First-principles data

Calculations on TiIr3O8 (No. 65) (uniaxially strained by +1% along [001]) with DFT-PBE yield an atomic volume of 10.9 Å^3/atom.
With DFT-PBE, we obtain for TaNbP2 (No. 44) (+0.8% isotropic strain within the (001) plane) a lowest Γ-point phonon frequency excluding acoustic modes (imaginary reported as negative) of 153.3 cm-1.
Calculations on La3ScO6 (No. 156) with DFT-PBEsol yield a ΔEf of -3.45 eV per atom.
With DFT-PBEsol, we obtain for ScTaP2 (No. 164) (+1% isotropic strain within the (0001) plane) a length of lattice vector a of 3.641 Å, a unit-cell edge length c of 11.95 Å, a calculated density of 6.965 g cm⁻³, a nearest-neighbor distance averaged over all atoms of 2.538 Å, a shortest bond length from Sc to its first coordination sphere of 2.570 Å and a first-shell Sc bond distance (max.) of 2.687 Å.
Calculations on In4Se3S (No. 156) with PET-MAD-S 1.6+D3(BJ) (machine-learned potential) yield a Voigt–Reuss–Hill shear modulus of 15.59 GPa, an isotropic Young's modulus in the Voigt–Reuss–Hill (VRH) scheme of 39.92 GPa, an elastic constant C11 of 70.93 GPa, an elastic constant C12 of 25.05 GPa, an elastic constant C13 of 12.40 GPa and an elastic constant C33 of 43.00 GPa.
Calculations on SrCaTi2O6 (No. 121) with rigid-ion Morse (force field) yield an atomic volume of 11.7 Å^3/atom.
Experimentally, Ti (P63/mmc) has a transverse speed of sound of 3.1 km/s. Experimentally, Ti (phase not stated) has a longitudinal speed of sound of 6070 m/s (polycrystal, 293 K, isotropic, unbounded solid). Experimentally, Ti (α, P63/mmc) has a Debye temperature of 420 K (calorimetric). With SevenNet-l3i5 (machine-learned potential), we obtain for Ti (Fm-3m) a polycrystalline longitudinal sound velocity of 5.149 km/s, a shear sound speed (polycrystalline) of 1.333 km/s and an elastic-constant Debye temperature TD of 175.0 K.
Calculations on MgZnO2 (No. 166) with PBEsol+D3(BJ) (remark: doubtful: it includes the strain energy of another functional's geometry) yield a relative energy E_rel (reference: Pmn21 structure) of -67.14 meV per atom.
With SevenNet-0+D3(BJ) (machine-learned potential), we obtain for BiSbSeTe2 (No. 11) (+2.4% isotropic strain within the (010) plane) an E_strain of 5.767 meV per atom and a mean biaxial stress (tension positive) of 1.111 GPa.
Calculations on Sc3InN4 (C2/m) (C2/m order with 38% unlike pairs) with DFT-PBEsol yield a ΔEf of -1.73 eV per atom.
With PBE+U, we obtain for AgNiHfO4 (No. 74) a ΔEf of -2.05 eV per atom.
With r²SCAN+D3(BJ), we obtain for PbHgS2 (No. 160) (remark: doubtful: it includes the strain energy of another functional's geometry) a ΔEf of -0.40 eV per atom.
With DFT-PBEsol, we obtain for Nb3HfO8 (No. 21) an atomic volume of 12.2 Å^3/atom.
With DFT-PBE, we obtain for BaCaSi4 (No. 164) a ΔEf of -0.36 eV per atom.
Calculations on TaW2CN2 (No. 38) with DFT-PBEsol yield a ΔEf of -0.56 eV per atom.
When BP (F-43m) is measured, the volume is 11.68 Å³/atom (diffraction). With DFT-PBE, we obtain for BP (Fm-3m) an atomic volume of 10.1 Å^3/atom.